Sr$_3$Ga$_2$SnGe (Imm2) / PBEsol / density of states within about 0.2 eV of the Fermi level 0.294 states/eV per atom
VAsO5 (P4/nmm), on the lattice of VPO5 / HSE06+D3 / calculated band gap 3.58 eV
NiTa2Cl12 (P-1) / HSE06 / calculated band gap 3.55 eV
Li2TaO3 (C2/c) / r2SCAN / density 7.419 g/cm³ / mean distance to the nearest neighbour 2.028 Å / lattice constant a 5.273 Å / lattice constant b 8.710 Å / lattice constant c 5.082 Å / β of the conventional cell 111.3 °
RhFeNi$_2$O$_6$ (R3), R3 order with 75% unlike pairs / PBEsol (remark: doubtful: two programs disagree under PBEsol) / density of states within about 0.4 eV of the Fermi level 0.667 states/eV per atom / largest spin moment on one atom 1.638 μB / energy relative to the R3 order with 100% unlike pairs 4.564 meV/atom
Ca2Pt2Zn (Immm) / r2SCAN / energy of formation -0.95 eV per atom
TiSn3S4Te4 (C2) / r2SCAN / density of states within about 0.4 eV of the Fermi level 0.344 states/eV per atom
Ca$_6$Cr$_2$O (Fm-3m) / HISS (remark: not the ground state) / net moment 1.14 μB per atom
SrPdFeAs$_2$ (F222), +1.6% uniaxial strain along [001] / LDA / net moment 0.00 μB per atom
Sc$_2$BiSbSe$_6$ (Cm) / r2SCAN+D3(BJ) / volume 25.9 Å³ per atom
face-centered cubic Pd / LDA (remark: doubtful: the differences between the cells may be largely numerical noise or rounding) / bulk modulus 226 GPa [experimental value: bulk modulus = 195 GPa]
ordered Cd$_{0.25}$Hg$_{0.5}$Zn$_{0.25}$Te (R3m) / PBEsol / lowest optical phonon at the zone centre (negative if imaginary) 18.99 cm⁻¹
WReSeS$_3$, two-dimensional (2D) nanosheet, -2% uniaxial strain along a shortest lattice vector / LDA / density of states within about 0.2 eV of the Fermi level 0.454 states/eV per atom
vacancy-ordered double perovskite Cs$_2$HfBr$_6$ / r2SCAN / volume 36.7 Å³ per atom
ordered In$_{0.2}$Ga$_{0.8}$N (Cm), at 3 GPa / HSE06 / calculated band gap 2.31 eV [experimental value: In0.2Ga0.8N (alloy, P63mc): band gap = 2.4 eV (film, 298 K, n-type, corrected for Fermi energy using interpolated electron mass, resonant Raman scattering)]
CoZr4N5 (I4/m), spins ferromagnetic / rev-vdW-DF2 / density of states within about 0.4 eV of the Fermi level 0.322 states/eV per atom / spin polarisation near the Fermi level -16.91 % / largest spin moment on one atom 2.034 μB
Li$_2$BaSiO$_4$ (I-42m) / PBEsol / elastic constant C33 133.7 GPa / elastic constant C44 31.02 GPa / Poisson's ratio (Hill average) 0.317 / longitudinal speed of sound in a polycrystal 5.861 km/s / transverse speed of sound in a polycrystal 3.033 km/s / elastic Debye temperature 439.3 K
ScGa3Al3N7 (Cm), -3% uniaxial strain along [010] / PBEsol / mean electron mass 0.28 electron masses
Se (R-3m) / vdW-DF-C09 (remark: doubtful: the cells may be in different spin or electronic states, so their differences needn't come from the stated change) / calculated band gap 0.00 eV [experimental value: Se (hexagonal, P3121): band gap = 1.74 eV (300 K)]
Tl$_2$S (P-3m1) / PET-OMAD-S (machine-learned potential) / bulk modulus 20 GPa
Ti2Ag5 (I4/mmm), -0.75% uniaxial strain along [100] / EAM (force field) / energy relative to the unstrained cell 0.279 meV/atom / uniaxial stress, positive in tension -0.654 GPa
Ca$_2$BiNbO$_6$ (C2/m) / MACE-MPA-0 (machine-learned potential) / volume 14.4 Å³ per atom
Y$_2$Mo$_2$O$_7$ (Fd-3m), at 5 GPa / PBEsol / volume 11.8 Å³ per atom [experimental value: Y2Mo2O7 (Fd-3m) at ambient pressure: volume = 12.17 Å³/atom (diffraction)]
Sc3In3Sb2S4 (P-1) / PBEsol / volume 23.3 Å³ per atom